Computed values

chrysoberyl (Al2BeO4) was studied in r2SCAN, where its stiffness coefficient c44 equals 149 GPa, its stiffness coefficient c55 equals 155 GPa and its stiffness coefficient c66 equals 148 GPa.
Within HSE06, VBiO4 [C2, No. 5] is found to have a calculated direct gap Eg^dir of 4.38 eV, a calculated electronic band gap Eg with SOC included of 3.88 eV and a calculated min. direct gap (incl. SOC) of 4.04 eV.
Within r2SCAN, Ga2Ti5Ge [I4/mcm, No. 140] is found to have a Ga atomic magnetic moment μ(Ga) of -0.04 μB and a Ge atomic magnetic moment μ(Ge) of -0.09 μB.
Within r2SCAN, monoclinic WCaSr2O6 is found to have a magnitude of e²qQ/h at the Ca site of 0.590 MHz, a highest ν_NQR(Ca) of 0.120 MHz, a tungsten electric field gradient (Vzz) of 2.85 ×10²¹ V/m² and an EFG asymmetry parameter η at the W site of 0.96.
RbBi2SeO3F5 [P21/c, No. 14] was studied in r2SCAN, where its calculated energy gap equals 4.03 eV.
La3CTe [Pnma, No. 62] was studied in r2SCAN+rVV10, where its La–C nearest-neighbor distance equals 2.47 Å and its La–Te nearest-neighbor distance equals 3.34 Å.
Within r2SCAN+rVV10, GeAsSe [Pnna, No. 52] is found to have a stiffness coefficient c11 of 71.7 GPa, a stiffness coefficient c12 of 38.8 GPa, a stiffness coefficient c13 of 14.7 GPa, a stiffness coefficient c22 of 73.3 GPa, a stiffness coefficient c23 of 10.3 GPa and a stiffness coefficient c33 of 25.5 GPa.
CrNa3K3Br8 [C2/m, No. 12] was studied in r2SCAN+U+rVV10, where its mean Bader effective charge QB of K equals 0.83 e, its mean Bader effective charge QB of Na equals 0.88 e, its mean Bader effective charge QB of Cr equals 1.29 e and its mean Bader effective charge QB of Br equals -0.80 e.
Ag4YCa [Cmmm, No. 65] was studied in r2SCAN, where its intensity reflection coefficient at 450 nm equals 51 %, its intensity reflection coefficient at 550 nm equals 49 %, its intensity reflection coefficient at 633 nm equals 45 % and its intensity reflection coefficient at 650 nm equals 46 %.
Within r2SCAN shifted to the HSE06 gap, Yb4Pb3O12 [P-1, No. 2] is found to have a calculated onset energy in excess of the band gap Eg of 0.11 eV, a photon energy hν at the 10 per micron onset of direct absorption of 3.37 eV, a direct absorption coefficient at 589 nm of 0.00 per μm and a maximum theoretical PV efficiency for a 0.5-micrometer-thick absorber (direct absorption only) of 9.5 %.
Within r2SCAN, Na3P3O6N3H3·H2O [C2, No. 5] is found to have a number of 3p electrons per phosphorus atom in filled states of 1.3, a normalized first moment of the occupied P 3p projected density of states about the VBM of -5.52 eV, a number of 2p electrons per oxygen atom in filled states of 5.1, a normalized first moment of the occupied O 2p projected density of states about the VBM of -2.58 eV, a number of 2p electrons per nitrogen atom in filled states of 4.5 and a normalized first moment of the occupied N 2p projected density of states about the VBM of -4.16 eV.
Within r2SCAN, Nd2HfS5 [Pnma] is found to have an atomic volume of 21.4 Å3/atom.
Within r2SCAN+rVV10, C24H22CuN4O10S2 [P-1, No. 2] is found to have an O–S nearest-neighbor distance of 1.46 Å and a N–Cu nearest-neighbor distance of 1.94 Å.
Au2FrAs [Cmcm, No. 63] was studied in r2SCAN+rVV10 shifted to the HSE06 gap, where its calculated onset energy in excess of the band gap Eg equals 0.12 eV, its photon energy hν at the 10 per micron onset of direct absorption equals 1.98 eV and its maximum theoretical PV efficiency for a 0.5-micrometer-thick absorber (direct absorption only) equals 27.4 %.
Within r2SCAN+rVV10, InLiI4 [P21/c, No. 14] is found to have a number of 5s electrons per indium atom in filled states of 1.0, a normalized first moment of the occupied In 5s projected density of states about the VBM of -5.71 eV, a number of 5p electrons per indium atom in filled states of 1.6, a number of 5p electrons per iodine atom in filled states of 5.3 and a normalized first moment of the occupied I 5p projected density of states about the VBM of -1.40 eV.
Within HSE06, SnTl2Rb2Cl6 [C2/m, No. 12] is found to have a calculated energy gap of 3.56 eV.
Y3La5P8 [R-3m, No. 166] was studied in r2SCAN+rVV10, where its ωp equals 0.65 eV, its Fermi velocity vF (rms) equals 3.01 ×10⁵ m/s, its product of electrical resistivity ρ and carrier mean free path λ equals 394 ×10⁻¹⁶ Ω m², its smallest intraband plasma frequency equals 0.64 eV, its maximum plasma frequency equals 0.65 eV and its resistivity–mean free path product along the best axis equals 391 ×10⁻¹⁶ Ω m².
Within r2SCAN+rVV10, TiIn3Y3S8 [R-3m, No. 166] is found to have a DOS(EF) of 0.020 per eV per atom.
Within r2SCAN+U, ULiK2Br6 [Fm-3m, No. 225] is found to have an electron band mass of 0.43 m0.
ZnZr4O2 [Cmcm, No. 63] was studied in r2SCAN, where its interband contribution to ε2 at 3 eV equals 15 and its interband contribution to ε2 at 5 eV equals 6.8.
VAl2Br8 [C2/m, No. 12] was studied in r2SCAN+U+rVV10, where its electron effective mass me* at 21° to [101] equals 6.2 m0 and its electron effective mass along [010] equals 23 m0.
Within r2SCAN+rVV10, La3SrSe4 [Cmmm, No. 65] is found to have a ΔEf of -2.27 eV/atom.
AuCu2PSe4 [I-42m, No. 121] was studied in r2SCAN, where its calculated energy gap equals 0.08 eV.
Within r2SCAN, Rh2ScGe2 [I4/mmm, No. 139] is found to have a ΔEf of -0.81 eV/atom.
Within r2SCAN+rVV10, K3ZnCl5 [I4/mcm] is found to have a zinc electric field gradient (Vzz) of -1.36 ×10²¹ V/m², an EFG asymmetry parameter η at the Zn site of 0.00, a magnitude of e²qQ/h at the Zn site of 4.00 MHz and a highest ν_NQR(Zn) of 1.20 MHz.
Measurements on BiSb3Te6 (alloy, R-3m) find a shear modulus of 20 GPa (ultrasonic pulse-echo) and a bulk modulus of 39 GPa (ultrasonic pulse-echo). Measurements on Bi0.5Sb1.5Te3 (alloy, R-3m) find a Young's modulus of 48 GPa (polycrystal, ball milled, spark plasma sintered, grain size about 0.5 um, PEM) and a Poisson's ratio of 0.24 (polycrystal, zone melted, parallel to growth direction). BiSb3Te6 [R3m] was studied in r2SCAN+rVV10, where its shear elastic modulus equals 19.8 GPa, its modulus of elasticity equals 48.9 GPa, its Poisson's ratio ν equals 0.23, its D_calc equals 6.66 g/cc, its modulus of hydrostatic compression equals 28.2 GPa and its elastic anisotropy (universal index) equals 1.7.
Sn2GeS4 [Cm, No. 8] was studied in r2SCAN+rVV10, where its mh* (22° from c*) equals 0.12 m0, its b-axis hole effective mass equals 0.43 m0 and its hole effective mass along [10−1] equals 1.6 m0.
La3Ir3Ga2 [Cmcm] was studied in r2SCAN, where its number of 4s electrons per gallium atom in filled states equals 1.1, its Ga 4s-band center vs. EF (occupied states) equals -6.81 eV, its number of 4p electrons per gallium atom in filled states equals 1.9 and its Ga 4p-band center vs. EF (occupied states) equals -3.20 eV.
WMnCeNaO6 [R3m, No. 160] was studied in r2SCAN+U, where its atomic volume equals 12.9 Å3/atom.
Within r2SCAN+rVV10, CsLiCeS3 [P21/m] is found to have a shear elastic modulus of 16.4 GPa, a modulus of elasticity of 41.3 GPa, a Poisson's ratio ν of 0.26, a D_calc of 3.65 g/cc, a modulus of hydrostatic compression of 27.1 GPa and an elastic anisotropy (universal index) of 1.0.
PbFCl-type EuBrF [P4/nmm, No. 129] was studied in r2SCAN, where its atomic volume equals 21.5 Å3/atom.
Au2CuMn [Pmmn, No. 59] was studied in r2SCAN, where its N_3d(EF) of Mn in states/(eV·Mn atom) equals 0.38, its N_3d(EF) of Cu in states/(eV·Cu atom) equals 0.083 and its N_5d(EF) of Au in states/(eV·Au atom) equals 0.083.